Cd1 S2 Zn1 (P-4m2, tetragonal), on the lattice of CdZnSe2 | PET-MAD-S 1.6 (machine-learned potential) | GH 23.67 GPa | modulus of elasticity (Hill average) 57.50 GPa | C11 68.75 GPa | C12 7.87 GPa | C13 23.05 GPa | C33 56.70 GPa
Co6 Mo1 W1 (P-6m2, hexagonal), +2% uniaxial strain along [11-20] | vdW-DF2 | DOS near EF (about ±0.2 eV) 0.709 states/eV per atom | spin polarization around the Fermi energy -17.49 % | maximum atom-resolved spin moment 0.382 Bohr magnetons
O2 Si1 (C2, monoclinic) | Vashishta (force field) | mean atomic volume 17.2 A^3/atom; vs experiment: O2 Si1 (P3121): volume 12.58 Å³/atom (diffraction)
Hf3 S1 Se3 Te2, freestanding sheet | DFT-r2SCAN | E_vac − E_CBM 4.74 eV